C7H12Cl2O (P-1): calculated and measured properties

Volume. Calculations give 9.73 Å³/atom with r2SCAN+rVV10. Measurements give 10.62 Å³/atom (180 K, diffraction).